Li8VO6 in R-3, biaxial ε∥ = +2.25%, (0001) plane by DFT (PBE) -> largest spin moment on one atom 1.072 μB
Pb3ZrTi2O9 in Cmm2, at 2.5 GPa by HSE06 hybrid DFT -> calculated smallest direct gap 4.263 eV
TaWC2 in C2/m, -2.25% biaxial strain in the (001) plane by MACE-MPA-0 (machine-learned potential) -> energy relative to the unstrained cell 22.28 meV/atom, mean in-plane stress, positive in tension -14.96 GPa
SnPb9Si6 in P3m1 by MS2 -> density of states within about 0.4 eV of the Fermi level 0.329 states/eV per atom
ZrSSe, sheet by DFT-LDA -> lowest optical phonon at the zone centre (negative if imaginary) 117.4 cm⁻¹
VMoS2Te2 in P-6m2, constrained to the WMoS2Te2 lattice by DFT-LDA -> magnetic moment 0.00 μB per atom
L11 PtPd in R-3m, biaxial ε∥ = -3%, (0001) plane by DFT (PBEsol) -> density of states within about 0.2 eV of the Fermi level 1.669 states/eV per atom, mean Fermi velocity 3.723 10⁵ m/s, energy relative to the unstrained cell 34.64 meV/atom, mean in-plane stress, positive in tension -13.98 GPa
NbW5 in Cmmm by DFT (PBEsol) (remark: without LO-TO splitting) -> highest zone-center phonon 230 cm⁻¹
Ga2Al2P3As in Cm, uniaxially strained by +0.5% along [001] by PET-OMAD-S (machine-learned potential) -> energy relative to the unstrained cell 0.167 meV/atom, uniaxial stress, positive in tension 0.531 GPa
Au3PdSn4 in P2/m, uniaxially strained by +1% along [100] by PET-OMat-S (machine-learned potential) -> volume 23.1 Å³ per atom
hexagonal diamond Si by CHGNet 0.3.0 (machine-learned potential) -> volume 20.3 Å³ per atom; vs experiment: Si (Fd-3m): volume = 20.02 Å³/atom (300 K, diffraction)
WMo3Se4Te4 in Imm2, biaxial ε∥ = +2.25%, (010) plane by DFT (PBE) -> calculated band gap 0.58 eV
Mg3SeTe2 in Imm2, biaxial ε∥ = +0.75%, (010) plane by HSE06@PBE -> calculated smallest direct gap 2.973 eV
CsCl-type IrAl, at 2.5 gigapascals by DFT (PBE) -> volume 13.6 Å³ per atom
Li2SiO3 in Cmc2_1 by r2SCAN meta-GGA -> electron effective mass 0.56 electron masses
InAl2 in I4/mmm, at 4 GPa by PET-OMat-S (machine-learned potential) (remark: without LO-TO splitting) -> highest zone-center phonon 268 cm⁻¹